DFT results

We ran PBEsol on Zr3HfO8 (P-43m) (remark: doubtful) and found that its hole mass (harmonic mean over directions) is 2.265 m_e.
In experiments on MgCO3 (R-3c), the volume is 9.30 Å³/atom (diffraction). We ran PBEsol+U on magnesite (MgCO$_3$) and found that its volume is 9 Å³/atom.
When orthorhombic Pb$_2$ZrSnO$_6$ (Amm2) (-3% biaxial strain in the (100) plane) is calculated with MACE-MPA-0 (machine-learned potential), the volume is 14 Å³/atom.
Measurements on GaSb (F-43m) find a shear modulus of 34 GPa (polycrystal, 298 K), a Young's modulus of 76 GPa (cubic, 298 K), a C11 of 88.87 GPa (single crystal, 293 K, ultrasonic), a C12 of 40.4 GPa (ZnS type, single crystal, adiabatic), a C44 of 44.8 GPa (302 K, ultrasonic pulse-echo) and a Poisson's ratio of 0.31 (zincblende). We ran LDA on GaSb and found that its shear modulus (Hill average) is 32.82 GPa, its Young's modulus (Hill average) is 82.06 GPa, its elastic constant C11 is 85.31 GPa, its elastic constant C12 is 39.50 GPa, its elastic constant C44 is 41.75 GPa and its Poisson's ratio (Hill average) is 0.250.
When TiC (Immm) (on the lattice of TiB) is calculated with r2SCAN, the density of states within about 0.4 eV of the Fermi level is 0.144 states/eV per atom.
We ran RPBE on Ca3CTe (Pm-3m) (-2.25% uniaxial strain along [001], other dimensions held) and found that its computed band gap is 0.0 eV.
When rhombohedral TiBiSc2O6 (titanium bismuth scandium oxide) (No. 146) is calculated with LAK (remark: doubtful: it includes the strain energy of another functional's geometry), the energy of formation is -3.0 eV/atom.
When monoclinic ordered Si$_{2.5}$Ge$_{0.5}$N$_4$ (Pm) (+1.5% biaxial strain in the (001) plane) is calculated with PBE, the mean electron mass is 0.45 m_e.
We ran LDA on tetragonal SnCdO$_2$ (P4mm) (on the lattice of SnZnO2) and found that its computed smallest direct gap is 0.883 eV.
When a freestanding sheet of AsSbSTe$_2$ (+1.5% biaxial strain in its plane) is calculated with LAK, the mean electron mass is 0.11 m_e.
We ran HSE06 on CuPt-ordered InP$_{0.5}$As$_{0.5}$ (R3m) and found that its computed band gap is 0.8 eV.
As measured, unstrained Ga0.5In0.5As (alloy, F-43m) has a band gap of 0.81 eV. We ran HSE06 on CuPt-ordered InGaAs2 (R3m) (-0.5% biaxial strain in the (0001) plane) and found that its computed smallest direct gap is 0.225 eV.